Ba2LaTaO6 (space group C2/m) by TPSS => theoretical Eg (direct) 3.897 eV
AlB₅As₆ (space group P-6m2, hexagonal) by HSE06@PBE => theoretical Eg (direct) 1.054 eV
ordered MoSe₀.₅Te₁.₅ (space group P3m1, trigonal), +2% axial strain along [0001] at fixed cross-section by GW (G0W0 from PBE) => theoretical Eg (direct) 1.047 eV
BiScO3 (space group R-3c) by PBEsol => theoretical Eg (direct) 2.071 eV
Sc₂In₂AlN₅ (space group I4mm, tetragonal), uniaxially strained by +0.8% along [001] by PBE => theoretical Eg (direct) 0.576 eV
h-scandium mononitride (space group P6₃/mmc, hexagonal) by r2SCAN => theoretical Eg (direct) 1.552 eV [measured: ScN (rock-salt, Fm-3m): smallest direct gap = 2.1 eV]
copper aluminum sulfide (CuAlS₂) (space group I-42d, tetragonal), in the unit cell of CuAlSe₂ by PBEsol => theoretical Eg (direct) 0.900 eV [measured: unstrained CuAlS2 (chalcopyrite, I-42d): band gap = 3.49 eV (direct)]
ordered CdS₀.₅Se₀.₅ (space group R3m, rhombohedral), shear strain of +5.4% between the [11-20] and [0001] directions by HSE06@PBE => theoretical Eg (direct) 1.352 eV
AlGaHfMoO8 (space group Cm), +2.4% biaxial strain in the (010) plane, other dimensions held by HSE06@PBE => theoretical Eg (direct) 3.769 eV
diamond cubic Si (space group Fd-3m) by HSE06 => theoretical Eg (direct) 3.341 eV [measured: smallest direct gap = 3.4 eV (298 K, at Γ)]
zinc silicon nitride (ZnSiN₂) (space group P3m1, trigonal) by revPBE+D3(BJ) => theoretical Eg (direct) 0.855 eV
Cs₃AuSe (space group P6₃/mmc, hexagonal) by HSE06@PBE => theoretical Eg (direct) 2.656 eV
antifluorite magnesium methanide, uniaxially strained by -3.6% along [001] by PBEsol => theoretical Eg (direct) 1.610 eV
KNaO (space group F-43m, cubic), under 15 GPa pressure by GW (G0W0 from PBE) => theoretical Eg (direct) 4.874 eV
HfTiSi₂O₈ (space group I-4m2, tetragonal) by HSE06 => theoretical Eg (direct) 4.273 eV
ordered In₀.₅Ga₀.₅S, two-dimensional structure, in the unit cell of InGaSe₂ by HSE06@PBE => theoretical Eg (direct) 2.124 eV
In₂GaPAs₂ (space group P-4m2, tetragonal), (001) plane strained biaxially by -1% by HSE06@PBE => theoretical Eg (direct) 0.798 eV
In6P5As (space group C222) by HSE06@PBE => theoretical Eg (direct) 1.044 eV
In₂Al₂AsPSb₂ (space group Pmm2, orthorhombic), uniaxially strained by -3% along [100] by PBE0 (remark: doubtful: the run may have ended in a false, metastable or unconverged electronic or spin state) => theoretical Eg (direct) 0.361 eV
wolframite-type scandium orthotantalate by PBEsol => theoretical Eg (direct) 4.115 eV
tungsten disulphide (WS₂) (space group P6₃/mmc, hexagonal), +4.5% axial strain along [1-100] at fixed cross-section by PBE+D3(BJ) => theoretical Eg (direct) 1.554 eV [measured: unstrained WS2 (P63/mmc): smallest direct gap = 1.97 eV (spectroscopic ellipsometry)]
GaCdInO₄ (space group R3m, rhombohedral) by r2SCAN0 => theoretical Eg (direct) 3.281 eV
GaAl₂P₃ (space group P3m1, trigonal), in the unit cell of GaAl₂As₃ by GW (G0W0 from PBE) => theoretical Eg (direct) 1.893 eV
Sc2Ge2Se5 (space group P-3m1) by rev-vdW-DF2 => theoretical Eg (direct) 0.778 eV
w-boron nitride (space group P6₃mc, hexagonal), uniaxially strained by -3% along [11-20] by GW (G0W0 from PBE) => theoretical Eg (direct) 10.06 eV [measured: BN (hexagonal (h-BN), P63/mmc): smallest direct gap = 6.45 eV (film, doped, 300 K, photocurrent excitation spectroscopy)]
1T-SnSSe by PBE+D3 => theoretical Eg (direct) 1.166 eV
InGaPAs (space group P-4m2) by LDA => theoretical Eg (direct) 0.320 eV
GeSi₂O₆ (space group C2, monoclinic), (001) plane strained biaxially by +1.5% by PBE0@PBE => theoretical Eg (direct) 7.420 eV
trilithium nitride (Li₃N) (space group P6/mmm, hexagonal), ε_biax = +1% in the (0001) plane, all other strains zero by GW (G0W0 from PBEsol) => theoretical Eg (direct) 2.037 eV
GaAlBP₃ (space group C222₁, orthorhombic), in the unit cell of GaAlBAs₃ by HSE06@PBE => theoretical Eg (direct) 2.054 eV
defect chalcopyrite zinc selenogallate, shear strain of +2.25% between the [110] and [001] directions by PBE => theoretical Eg (direct) 1.457 eV [measured: unstrained ZnGa2Se4 (defect chalcopyrite, I-4): band gap = 2.2 eV (298 K, approximate)]
NaAuBr₃ (space group C2/m, monoclinic) by optB88-vdW => theoretical Eg (direct) 0.371 eV